DFT results

crystal & space group & theory & remark & volume per atom [Å3/atom] & experimental value \\
\hline
β-Ge3N4 & P63/m & revTPSS & - & 12.6 & - \\
V & Im-3m & RPBE & - & 13.8 & volume 13.78 Å³/atom (diffraction) \\
celestine (SrSO4) & Pnma & DFT-HSE06 & - & 13.1 & volume 12.83 Å³/atom (diffraction) \\
O'3-NaNiO2 & C2/m & DFT-r2SCAN & - & 9.8 & volume 9.98 Å³/atom (diffraction) \\
Sr2SnS3F2 & Pnma & SCAN & - & 20.7 & volume 20.79 Å³/atom (diffraction) \\
rocksalt SrS & Fm-3m & DFT-PBE & - & 27.8 & volume 27.26 Å³/atom (diffraction) \\
Heusler Pd2ZrSn & - & RPBE & - & 18.7 & - \\
half-Heusler ZrCoSb & - & vdW-DF2 & - & 20.4 & - \\
Mo2C & Pbcn & revTPSS & - & 12.3 & - \\
K4Nb6O17 & Pna21 & revPBE & - & 16.7 & volume 15.55 Å³/atom (diffraction) \\
alpha-Na2IrO3 & - & DFT-PBE & - & 11.7 & - \\
La4FeSb2Se10 & Pbcm & DFT-PBEsol & - & 24.2 & volume 25.19 Å³/atom (293 K, diffraction) \\
CaF2 & Fm-3m & r2SCAN-L & - & 13.4 & volume 13.58 Å³/atom (diffraction) \\
Pb3(B3O7)(NO3) & Pnma & BLYP & it relaxed far from the starting structure & 15.4 & volume 13.46 Å³/atom (293 K, diffraction) \\
RbSb & P212121 & DFT (LDA) & - & 39.2 & volume 42.17 Å³/atom (diffraction) \\
MoPt & Pmma & DFT (LDA) & - & 14.6 & - \\
HfAu3 & Pmmn & BLYP & - & 19.6 & - \\
OsTe2 & Pa-3 & DFT-HSE06 & - & 21.7 & volume 21.81 Å³/atom (diffraction) \\
hexagonal perovskite Ba5Ta4O15 & - & RPBE & - & 15.2 & volume 14.23 Å³/atom (diffraction) \\
SiS2-type BeBr2 & - & vdW-DF2 & - & 28.4 & volume 26.77 Å³/atom (diffraction) \\
sulvanite Cu3VS4 & P-43m & BLYP & - & 21.7 & volume 19.59 Å³/atom (diffraction) \\
Cu6Sn5 & C2/c & MS2 & - & 17.7 & volume 17.78 Å³/atom (diffraction) \\
BaGa2Ge2O8 & P21/c & B3LYP & - & 16.3 & volume 15.61 Å³/atom (diffraction) \\
pyrochlore Cd2Re2O7 & - & BEEF-vdW & - & 12.8 & volume 12.13 Å³/atom (diffraction) \\
cubic V3Si & - & PET-OMATPES (a learned potential that was trained on r2SCAN), at its own relaxed structure and not DFT's & - & 12.8 & volume 13.30 Å³/atom (diffraction) \\
galenobismutite (PbBi2S4) & - & DFT-PBE & it relaxed far from the starting structure & 26.9 & volume 25.03 Å³/atom (diffraction) \\
SbTeI & C2/m & optB86b-vdW & - & 35.3 & volume 34.63 Å³/atom (diffraction) \\
brucite Mg(OH)2 & - & vdW-DF-cx & - & 8.0 & volume 8.15 Å³/atom (diffraction) \\
YCd4O(BO3)3 & Cm & MS2 & - & 11.8 & volume 11.94 Å³/atom (293 K, diffraction) \\
zabuyelite (Li2CO3) & C2/c & revPBE+D3 & - & 9.6 & volume 9.88 Å³/atom (diffraction) \\
zircon-type ZrSiO4 & - & LAK & - & 11.1 & volume 10.94 Å³/atom (diffraction) \\
LaIr2 & Fd-3m & optB86b-vdW & - & 18.9 & volume 18.92 Å³/atom (diffraction) \\